Cd₃In₂SnO₈ (Cm, monoclinic); LAK; volume 14.8 Å³ per atom
tetragonal SrTiO3 (I4/mcm), +1.5% shear strain between [110] and [001]; PBEsol; energy relative to the unstrained cell 0.756 meV/atom; shear stress 1.476 GPa
K₂SeBr₆ (Fm3̄m, cubic); r²SCAN; theoretical band gap 1.88 eV
SrCuNiAs₂ (I4̄m2, tetragonal); LDA (remark: doubtful: it includes the strain energy of another functional's geometry); energy of formation -0.59 eV per atom
WSeTe (P3̄m1, trigonal); r²SCAN (remark: doubtful: it includes the strain energy of another functional's geometry); energy of formation -0.31 eV per atom
HfPdSi (Pnma, orthorhombic), shear strain of +1.5% between the [001] and [010] directions; PBE; mean distance to the nearest neighbour 2.565 Å; shortest distance from Hf to its first shell of neighbours 2.734 Å; longest distance from Hf to its first shell of neighbours 3.468 Å
CsGeCl₃ (Pm3̄m, cubic), using the CsGeBr₃ cell parameters; PBEsol; mean electron mass 0.23 electron masses
cubic pyrochlore Bi₂Ti₂O₇; LDA; mean electron mass 0.87 electron masses
SrFe₂HfO₆ (P4/mmm, tetragonal); TPSS; density of states within about 0.2 eV of the Fermi level 0.477 states/eV per atom; spin polarisation near the Fermi level -82.48 %; largest spin moment on one atom 0.945 μB
NiBe (Pm3̄m, cubic); PET-OMat-S (machine-learned potential); shear modulus (Hill average) 87.06 GPa; Young's modulus (Hill average) 225.7 GPa; elastic constant C11 240.9 GPa; elastic constant C12 156.8 GPa; elastic constant C44 141.1 GPa; Poisson's ratio (Hill average) 0.296 [experimental value: Young's modulus 186 GPa]
ScAlO3 (R3c), +2% uniaxial strain along [1-100]; rigid-ion Morse (force field); volume 10.1 Å³ per atom [experimental value: unstrained ScAlO3 (Pnma): volume 9.30 Å³/atom (diffraction)]
MgSiO₃ (C2/m, monoclinic); revPBE+D3(BJ); hole mass (harmonic mean over directions) 2.686 m_e
CuPt-ordered InAs₀.₅Sb₀.₅; LDA; energy of formation -0.14 eV per atom
HgZn₄Se₄Te (Imm2, orthorhombic), ε_biax = +2.4% in the (001) plane; PBE+D3; hole mass (harmonic mean over directions) 0.122 m_e
SrZrFe₄ (F4̄3m, cubic), at a pressure of 8 GPa; revPBE; density of states at the Fermi level 1.209 states/eV per atom; spin polarisation near the Fermi level -9.33 %; largest spin moment on one atom 1.892 μB
Pb₂ZrHfO₆ (Pmm2, orthorhombic), -1.6% axial strain in the [001] direction; PBE; longest distance from O to its first shell of neighbours 2.118 Å; mean transverse strain 0.450 %